DFT results

At the DFT (PBE) level, ordered W₀.₇₅Mo₀.₂₅O₃ in P4 (-3% equibiaxial strain in (001), other strain components zero) shows a mean distance to the nearest neighbour of 1.816 Å and a longest distance from W to its first shell of neighbours of 1.899 Å.
At the DFT (PBE) level, ScYTa₂O₈ (scandium yttrium tantalum oxide) in C2 shows a calculated band gap of 3.8 eV.
At the rev-vdW-DF2 level, W₃N₈ (tungsten nitride) in Cmmm (+1% equibiaxial strain in (100), other strain components zero) shows a density of states within about 0.4 eV of the Fermi level of 0.762 states/eV per atom.
According to MS2, ordered Mg₀.₅Zn₀.₅Ga₂O₄ in F4̄3m (lattice parameters set to MgZnAl₄O₈ values) has a calculated smallest direct gap of 3.787 eV. As measured, unstrained Mg0.5Zn0.5Ga2O4 (alloy, spinel, Fd-3m) has an optical gap of 4.75 eV (single crystal, 298 K, direct, from α² extrapolation, optical absorption).
According to MACE-MPA-0+D3(BJ) (machine-learned potential), AlBN₂ in P6̄m2 (P = 1.5 GPa) has a volume of 11 Å³ per atom.
At the DFT-LDA level, ScSbO₄ in Cmmm (under +1.8% shear between [001] and [010]) shows a mean electron effective mass of 0.32 electron masses.
According to PET-MAD-S 1.6 (machine-learned potential), In₂NSb in P4/mmm has a volume of 21 Å³ per atom.
According to TPSS, TiNiGeSi in Pm ([100] axis strained uniaxially by +3%) has a calculated band gap of 0.0 eV.
According to DFT-LDA, MoAg in Cmmm (+2% uniaxial strain along [001]) has a density of states within about 0.2 eV of the Fermi level of 0.734 states/eV per atom, an energy relative to the unstrained cell of 1.878 meV/atom and a uniaxial stress, positive in tension of 2.547 GPa.
According to MACE-MPA-0 (machine-learned potential), RbAuTe₂ (rubidium gold telluride) in P6₃/mmc has a formation energy of -0.3 eV per atom.
At the rev-vdW-DF2 level, ordered VW₀.₅Mo₀.₅Te₄ in Pmm2 ((010) in-plane biaxial strain of +0.75%) shows a lattice constant a of 3.588 Å, a lattice constant b of 13.52 Å, a lattice constant c of 6.222 Å, a density of 7.716 g/cm³, a mean distance to the nearest neighbour of 2.700 Å and a shortest distance from Te to its first shell of neighbours of 2.687 Å.
According to SevenNet-l3i5 (machine-learned potential), TaO₂F (tantalum dioxide fluoride) in P4/mmm has a volume of 16 Å³ per atom.
At the MEAM (force field) level, intermetallic Fe₂CoNi in P4/mmm shows a volume of 12 Å³ per atom.
According to DFT (PBEsol), TiSi (titanium monosilicide) in Cmmm has a lattice constant a of 3.631 Å, a lattice constant b of 4.101 Å, a lattice constant c of 3.787 Å, a density of 4.474 g/cm³, a mean distance to the nearest neighbour of 2.623 Å and a shortest distance from Si to its first shell of neighbours of 2.623 Å. When TiSi (Pnma) is measured, the density is 4.21 g/cm³ (X-ray).
According to DFT (PBEsol), Ta2Mo4CN5 in P3m1 (+1% biaxial strain in the (0001) plane) has a density of states within about 0.4 eV of the Fermi level of 0.401 states/eV per atom.
At the GW (G0W0 from PBE) level, PbCl2 in P-3m1 shows a calculated band gap of 4.2 eV. Experiment gives PbCl2 (Pnma) a band gap of 4.86 eV (probably a direct gap, at an unstated temperature, from optical spectra, on microcrystals embedded in NaCl).